crystal	space group	system	functional	volume [Å³/atom]	observed
TaSnS2	P63/mmc	+2% biaxial strain in the (0001) plane	DFT-r2SCAN	21.7	unstrained TaSnS2 (P63/mmc): volume = 20.49 Å³/atom (diffraction)
orthorhombic La₃TiAl₂O₉	Cmmm, No. 65	-	SevenNet-0 (machine-learned potential)	11.5	-
tetragonal ordered Sn₀.₅Ge₀.₂₅Si₀.₂₅	P-4m2, No. 115	-	DFT-PBEsol	27.7	-
orthorhombic PbSnSSe	Pmm2, No. 25	[001] axis strained uniaxially by -3%	PET-OMat-S (machine-learned potential)	27.9	-
L10 TiGa	P4/mmm	-	DFT-r2SCAN	15.5	-
rhombohedral ordered InGa₀.₅Al₀.₅O₃	R3, No. 146	under biaxial strain of +1.5% in the (11-20) plane	DFT-PBEsol	11.1	-
rhombohedral GaBAsSb	R3m, No. 160	at a pressure of 1 GPa	DFT (LDA)	19.1	-
monoclinic ordered PtGe₀.₁₂₅Si₀.₈₇₅	Pm, No. 6	under biaxial strain of +1.2% in the (001) plane	DFT-PBE	15.8	-
tetragonal ordered Ba₀.₅Ca₀.₅WO₄	I-4, No. 82	-	DFT-PBEsol	14.8	-
rhombohedral ordered PbS₀.₂Te₀.₈	R3m, No. 160	-	MACE-MPA-0 (machine-learned potential)	44.2	-
orthorhombic WNiSi	Amm2, No. 38	at a pressure of 6 GPa	PET-OMAD-S (machine-learned potential)	11.9	-
rhombohedral ordered GaTe₀.₅Se₀.₅	R3m, No. 160	-	MACE-MPA-0+D3(BJ) (machine-learned potential)	27.0	-
orthorhombic NaMnAsO₄	Pnma, No. 62	-	PBE+U	13.4	volume = 12.76 Å³/atom (diffraction)
orthorhombic AgCuHgI₄	P222, No. 16	under biaxial strain of -2% in the (001) plane	GFN1-xTB (tight binding)	35.6	-
1T-WS₂	-	-	GFN1-xTB (tight binding)	16.3	WS2 (R3m): volume = 17.74 Å³/atom (diffraction)
rhombohedral ordered LiTa₀.₅Nb₀.₅O₃	R3, No. 146	under biaxial strain of -2% in the (0001) plane	SevenNet-l3i5+D3(BJ) (machine-learned potential)	10.4	-
monoclinic ordered MgSn₀.₅Ge₀.₅N₂	Pc, No. 7	under biaxial strain of +1% in the (001) plane	PET-OMat-S (machine-learned potential)	13.4	-
tetragonal PdNi₆Al	P4/mmm, No. 123	under biaxial strain of -0.8% in the (001) plane	PET-OMat-S (machine-learned potential)	11.5	-
TiW	Cmmm	+1% biaxial strain in the (010) plane	EAM (force field)	17.0	-
klockmannite CuSe	P6₃/mmc, No. 194	[0001] axis strained uniaxially by -1%	PET-OMAD-S (machine-learned potential)	19.2	unstrained CuSe (P63/mmc): volume = 19.31 Å³/atom (diffraction)
cubic CaZrO₃	Pm-3m, No. 221	-	DFT-PBEsol	13.8	volume = 12.99 Å³/atom (diffraction)
orthorhombic Pd₃Au₃Sn₂	Pmm2, No. 25	under biaxial strain of -2.4% in the (001) plane	PET-OMat-S (machine-learned potential)	17.7	-
B2 CoFe	-	under biaxial strain of -2% in the (001) plane	EAM (force field)	11.3	unstrained CoFe (Pm-3m): volume = 11.66 Å³/atom (diffraction)
monoclinic ordered CdS₀.₅Se₀.₅	Cm, No. 8	-	PET-MAD-S 1.6 (machine-learned potential)	27.0	-